| Formula | Symmetry | System | Functional | Volume per atom [Å³/atom] | measured |
|---|---|---|---|---|---|
| Zr4NbN5 | R-3m | - | rev-vdW-DF2 | 11.9 | - |
| Ti2CuZnSi4 | P-4m2 | +3.6% biaxial strain in the (110) plane | GGA-PBEsol | 14.4 | - |
| K2PdF4 | I4/mmm | under biaxial strain of -2% in the (001) plane | GGA-PBE | 17.5 | - |
| SnBr4 | P21/c | at 4 GPa | rev-vdW-DF2 | 28.5 | SnBr4 (P21/c) at ambient pressure: volume = 38.96 Å³/atom (diffraction) |
| Ni2AlGe | Fm-3m | - | PW91 | 12.4 | - |
| ordered VMoGe1.5Si2.5 | Amm2 | - | optB88-vdW | 14.3 | - |
| rock salt TiC | - | - | GGA-PBEsol | 9.9 | volume = 10.13 Å³/atom (diffraction) |
| La2YLuO6 | P3m1 | P3m1 ordering, 30% unlike pairs | SevenNet-0 (machine-learned potential) | 14.9 | - |
| Au2Ni3Sn2 | Cm | - | GGA-PBE | 17.0 | - |
| Co2Ni3Cu3 | P4mm | under biaxial strain of -1% in the (110) plane | EAM (force field) | 11.2 | - |
| alpha-Ti | P63/mmc | under biaxial strain of +2.4% in the (0001) plane | GGA-PBEsol | 17.1 | unstrained Ti (P63/mmc): volume = 17.66 Å³/atom (diffraction) |
| ordered In0.5Ga0.5Sb0.5As0.5 | P3m1 | - | GGA-PBE | 29.8 | - |